| Compound | Symmetry | Case | experimental value | Method | Volume [Å³ per atom] |
|---|---|---|---|---|---|
| PbSO3 | P21/m | - | volume = 14.77 Å³/atom (diffraction) | r2SCAN | 14.7 |
| Se2 Sn1 Te2 Zr1 | No. 8 | -3.6% isotropic strain within the (100) plane | - | rev-vdW-DF2 | 28.0 |